{"formula": "ordered InHf0.5Zr0.5Si", "sg": "P-3m1, #164", "xc": "GGA-PBE", "average volume per atom [A^3/atom]": 19.5}
{"formula": "HfSnS2Se2", "sg": "Cm, #8", "case": "(001) plane strained biaxially by +0.8%", "xc": "optB88-vdW", "average volume per atom [A^3/atom]": 25.9}
{"formula": "TiNbN2", "sg": "C2/m, #12", "case": "uniaxial strain ε = +0.8% along [100]", "xc": "LDA", "average volume per atom [A^3/atom]": 9.8}
{"formula": "HfW2CN2", "sg": "P3m1, #156", "case": "under 2 GPa pressure", "xc": "r²SCAN", "average volume per atom [A^3/atom]": 12.9}
{"formula": "B1 lanthanum monotelluride", "xc": "SevenNet-l3i5 (machine-learned potential)", "average volume per atom [A^3/atom]": 34.2, "observed": "volume 33.11 Å³/atom (diffraction)"}
{"formula": "zinc-blende germanium carbide", "sg": "F-43m, #216", "case": "(001) plane strained biaxially by +1%", "xc": "GGA-PBEsol", "average volume per atom [A^3/atom]": 12.0}
{"formula": "Ba2ScTaO6", "sg": "Pmm2, #25", "xc": "LDA", "remark": "doubtful", "average volume per atom [A^3/atom]": 13.4}
{"formula": "ordered HgS0.5Se0.5", "sg": "P3m1, #156", "case": "(0001) plane strained biaxially by -0.75%", "xc": "GGA-PBE", "average volume per atom [A^3/atom]": 28.6}
{"formula": "CdPbSSe", "sg": "R3m, #160", "xc": "PET-OMat-S (machine-learned potential)", "average volume per atom [A^3/atom]": 33.1}
{"formula": "ordered ZnSe0.5Te0.5", "sg": "Pm, #6", "case": "(001) plane strained biaxially by -2.25%", "xc": "r²SCAN", "average volume per atom [A^3/atom]": 24.7}
{"formula": "Pb2NCl", "sg": "R-3m, #166", "xc": "GGA-PBE", "average volume per atom [A^3/atom]": 23.1}
{"formula": "tungsten mononitride", "sg": "F-43m, #216", "xc": "GGA-PBEsol", "average volume per atom [A^3/atom]": 12.3, "observed": "WN (P-6m2): volume 10.23 Å³/atom (diffraction)"}